Calculated properties

At the CHGNet 0.3.0 (machine-learned potential) level, Ge3Si3N8 in Pm, monoclinic (+1.5% [100] uniaxial strain) shows a volume of 11.8 Å³ per atom.
According to DFT (PBEsol), Au3Ag2Sn in C2/m, monoclinic (biaxial ε_∥ = -2.4%, (001) plane) has a lattice constant a of 8.778 Å, a lattice constant b of 4.756 Å, a lattice constant c of 5.789 Å, a density of 14.68 g/cm³, a mean distance to the nearest neighbour of 2.782 Å and a shortest distance from Au to its first shell of neighbours of 2.778 Å.
According to SevenNet-l3i5+D3(BJ) (machine-learned potential), Cd5HgSe6 in Cm (+1.2% uniaxial strain along [100]) has an energy relative to the unstrained cell of 0.455 meV/atom and a uniaxial stress, positive in tension of 0.426 GPa.
According to r2SCAN+rVV10, rock-salt rubidium chloride in Fm-3m, cubic has a volume of 35.1 Å³ per atom. Experiment gives it a volume of 35.63 Å³/atom (diffraction).
According to GLLB-SC, Cd3ZnTe4 in Pm has an electron effective mass of 0.09 electron masses.
According to DFT (PBEsol), AgCu3Ni2Sn2 in Pm, monoclinic has a volume of 14.0 Å³ per atom.
At the MACE-MPA-0 (machine-learned potential) level, TiVO4 in Pmn21, orthorhombic (biaxial ε_∥ = +1%, (001) plane) shows a volume of 10.6 Å³ per atom.
According to optB88-vdW, SrNi2As2 in P4/nmm, tetragonal has a formation energy of -0.68 eV per atom.
At the DFT (PBE) level, Ru2BSb in P21 shows a formation energy of 0.18 eV per atom.
According to DFT (PBE), SrCdF4 in R-3m, rhombohedral (pressurized to 12 GPa) has a calculated smallest direct gap of 5.018 eV.
According to AM05, Cd3Ag2Cu7 in P-4m2, tetragonal (lattice fixed to that of Au3Ag2Cu7) has a calculated band gap of 0.00 eV.
According to DFT-LDA, LiBeAs in P4/nmm has a lowest optical phonon at the zone centre (negative if imaginary) of 115.0 cm⁻¹.